{"compound": "ordered Cd0.4Zn0.6Te0.1S0.3Se0.6", "space_group": "Pm, No. 6", "method": "DFT-HSE06", "theoretical band gap [eV]": 1.87}
{"compound": "MgTiTa(110) surface", "space_group": "P4/nmm, No. 129", "system": "film 6.9 angstroms in thickness", "method": "DFT-HSE06", "theoretical band gap [eV]": 0.00}
{"compound": "Zr6ZnSb2", "space_group": "P-62m, No. 189", "method": "DFT-HSE06", "theoretical band gap [eV]": 0.00}
{"compound": "LaPt2Ge", "space_group": "Pnma, No. 62", "method": "DFT-r2SCAN", "theoretical band gap [eV]": 0.00}
{"compound": "TiRuIrAl", "system": "(110) slab, thickness: approx. 11 Å", "method": "DFT-HSE06", "theoretical band gap [eV]": 0.00}
{"compound": "V2FePt3(010) surface", "space_group": "Cmmm, No. 65", "system": "film 5.7 angstroms in thickness", "method": "HISS", "remark": "not the ground state", "theoretical band gap [eV]": 0.00}
{"compound": "Sc2CrH6", "space_group": "Fm-3m, No. 225", "method": "DFT-HSE06", "theoretical band gap [eV]": 1.44}
{"compound": "MgCd2SSe2(001) surface", "space_group": "Immm, No. 71", "system": "film 11.7 angstroms in thickness", "method": "DFT-r2SCAN", "theoretical band gap [eV]": 0.58}
{"compound": "BaPdGe(001) surface", "space_group": "P2_13, No. 198", "system": "film 13.5 angstroms in thickness", "method": "HISS", "theoretical band gap [eV]": 0.00}
{"compound": "Sc2BiS", "space_group": "Pmmn, No. 59", "method": "DFT-HSE06", "theoretical band gap [eV]": 0.00}
{"compound": "ZrIrCoZn(110) surface", "space_group": "F-43m, No. 216", "system": "film 8.7 angstroms in thickness", "method": "HISS+SOC", "theoretical band gap [eV]": 0.00}
{"compound": "TiPd2In", "space_group": "P6_3/mmc, No. 194", "method": "DFT (LDA)", "theoretical band gap [eV]": 0.00}
{"compound": "TiNi2(10-10) surface", "space_group": "P6_3/mmc, No. 194", "system": "film 4.1 angstroms in thickness", "method": "DFT-HSE06", "theoretical band gap [eV]": 0.00}
{"compound": "BaZnOS(100) surface", "space_group": "Pca2_1, No. 29", "system": "film 15.6 angstroms in thickness", "method": "DFT-HSE06", "theoretical band gap [eV]": 3.12, "observed": "bulk BaZnOS (Cmcm): band gap 3.9 eV (powder, diffuse reflectance)"}
{"compound": "Zr2Ti2C3", "space_group": "C2/m, No. 12", "method": "DFT-PBEsol", "theoretical band gap [eV]": 0.00}
{"compound": "LaCu2F6", "space_group": "C2/m", "method": "HISS", "theoretical band gap [eV]": 0.00}